DFT results

Within DFT (PBEsol), a nanosheet of ordered In0.5Ga0.5S0.5Se0.5 is found to have a computed smallest valence-to-conduction band gap at the same k-point of 1.306 eV. ordered InP0.5As0.5 in No. 115 was studied in HSE03, where its computed smallest valence-to-conduction band gap at the same k-point equals 0.686 eV. LiSrGaP2 in I-4m2 (+1% uniaxial strain along [110]) was studied in GW (G₀W₀@PBE), where its computed smallest valence-to-conduction band gap at the same k-point equals 1.389 eV. A nanosheet of zirconium(IV) selenide (ZrSe2) (on the lattice of SnSe2) was studied in HSEsol, where its computed smallest valence-to-conduction band gap at the same k-point equals 1.883 eV. Within hybrid DFT (HSE06), HfTi3O8 in C222 (+2.25% uniaxial strain along [100]) is found to have a computed smallest valence-to-conduction band gap at the same k-point of 3.696 eV. A sheet of Al5Ga3Te4Se4 (-1.6% biaxial strain in its plane) was studied in DFT (PBE), where its computed smallest valence-to-conduction band gap at the same k-point equals 1.097 eV. Within rev-vdW-DF2, Sr2InTaO6 in I4/m (on the lattice of Sr2GaTaO6) is found to have a computed smallest valence-to-conduction band gap at the same k-point of 4.936 eV. When unstrained Sr2InTaO6 (P21/c) is measured, the band gap is 3.84 eV (powder, diffuse reflectance). corundum-type indium sesquioxide was studied in HSE06@PBE, where its computed smallest valence-to-conduction band gap at the same k-point equals 2.695 eV. Experimentally, In2O3 (cubic, Ia-3) has a band gap of 2.8 eV. Within hybrid DFT (HSE06), monoclinic CDP in No. 11 (-3% uniaxial strain along [001]) is found to have a computed smallest valence-to-conduction band gap at the same k-point of 7.266 eV. Within hybrid DFT (HSE06), tetragonal barium titanium oxide is found to have a computed smallest valence-to-conduction band gap at the same k-point of 3.584 eV. Measurements on it find a smallest direct gap of 3.13 eV (tetragonal, single crystal, 298 K, from k^2 extrapolation, optical absorption edge). hexagonal diamond elemental silicon in No. 194 (+1.6% uniaxial strain along [0001]) was studied in GW (G₀W₀@LDA), where its computed smallest valence-to-conduction band gap at the same k-point equals 1.757 eV. Measurements on unstrained Si (diamond, Fd-3m) find a smallest direct gap of 3.35 eV (0 K, at zone centre). Within DFT (LDA), a nanosheet of ordered Hf0.5Ti0.5S2 (on the lattice of HfTiSe4) is found to have a computed smallest valence-to-conduction band gap at the same k-point of 0.669 eV. wurtzite beryllium telluride (-0.75% biaxial strain in the (0001) plane) was studied in HSE06@PBE, where its computed smallest valence-to-conduction band gap at the same k-point equals 3.674 eV. As measured, unstrained BeTe (F-43m) has a smallest direct gap of 4.1 eV (298 K). Within GW (G₀W₀@PBE), ordered Sn0.25Ge0.75S in No. 6 is found to have a computed smallest valence-to-conduction band gap at the same k-point of 1.561 eV. As measured, Sn0.25Ge0.75S (Pnma) has a smallest direct gap of 1.43 eV (nanostructure, diffuse reflectance). cadmium magnesium telluride (Cd2MgTe3) in No. 119 was studied in HSE06@PBE, where its computed smallest valence-to-conduction band gap at the same k-point equals 1.978 eV. akimotoite (magnesium metasilicate) was studied in hybrid DFT (HSE06), where its computed smallest valence-to-conduction band gap at the same k-point equals 8.116 eV. Experiment gives MgSiO3 (enstatite, Pbca) a band gap of 8.8 eV (300 K, normal-incidence specular reflectance). Y2Al3BN6 in P3m1 (on the lattice of In2Al3BN6) was studied in PBE0, where its computed smallest valence-to-conduction band gap at the same k-point equals 3.637 eV. cubic lead titanium oxide in No. 221 was studied in DFT (LDA), where its computed smallest valence-to-conduction band gap at the same k-point equals 1.518 eV. LiCaHGeO4 in No. 4 (on the lattice of LiCaHSiO4) was studied in PBE0@PBE, where its computed smallest valence-to-conduction band gap at the same k-point equals 7.051 eV. Within GW (G₀W₀@LDA), 2H-SiC in P63mc (+1% biaxial strain in the (0001) plane, other dimensions held) is found to have a computed smallest valence-to-conduction band gap at the same k-point of 4.825 eV. Experimentally, unstrained SiC (cubic, F-43m) has a smallest direct gap of 6.0 eV (300 K). Within DFT (PBEsol), ordered Sn0.375Si0.625 in No. 8 (remark: doubtful: the gap is so narrow that the bands may be crossed or inverted) is found to have a computed smallest valence-to-conduction band gap at the same k-point of 0.179 eV. β-gallium monosulfide was studied in GW (G₀W₀@PBE), where its computed smallest valence-to-conduction band gap at the same k-point equals 2.664 eV. Experiment gives GaS (P63/mmc) a smallest direct gap of 2.79 eV (powder, diffuse reflectance). Within DFT (PBEsol), LuSi2NbO8 in No. 119 (+3.6% biaxial strain in the (100) plane, other dimensions held) is found to have a computed smallest valence-to-conduction band gap at the same k-point of 2.661 eV. LiInBr2I2 in P2/m was studied in GW (G₀W₀@PBE), where its computed smallest valence-to-conduction band gap at the same k-point equals 3.030 eV. Within HSE06@PBE, ordered Hg0.5Zn0.5S0.875Se0.125 in No. 156 is found to have a computed smallest valence-to-conduction band gap at the same k-point of 1.008 eV. Within HSE06+D3(BJ), cubic barium silicide in No. 213 is found to have a computed smallest valence-to-conduction band gap at the same k-point of 0.385 eV. Experimentally, BaSi2 (Pnma) has a smallest direct gap of 1.39 eV (film, 500 nm, 295 K, direct absorption edge from photocurrent spectrum). Within HSE06@PBE, Ge5Si9 in No. 8 (+3.6% shear strain between [001] and [010]) is found to have a computed smallest valence-to-conduction band gap at the same k-point of 1.585 eV. PbCdSe2 in P3m1 (at 2 GPa) was studied in DFT (r2SCAN), where its computed smallest valence-to-conduction band gap at the same k-point equals 1.925 eV. ordered Ge0.5Si2.5N4 in No. 6 (+3% biaxial strain in the (010) plane) was studied in r2SCAN0, where its computed smallest valence-to-conduction band gap at the same k-point equals 6.179 eV. Within hybrid DFT (HSE06), MgHgAsBr in No. 156 is found to have a computed smallest valence-to-conduction band gap at the same k-point of 0.624 eV. Within rev-vdW-DF2, ordered Mg0.5Zn0.5S0.5Se0.5 in No. 160 is found to have a computed smallest valence-to-conduction band gap at the same k-point of 1.802 eV. ordered Ga0.25Al0.75P0.5Sb0.5 in No. 115 (+3% biaxial strain in the (001) plane, other dimensions held) was studied in r2SCAN+D3(BJ), where its computed smallest valence-to-conduction band gap at the same k-point equals 1.105 eV.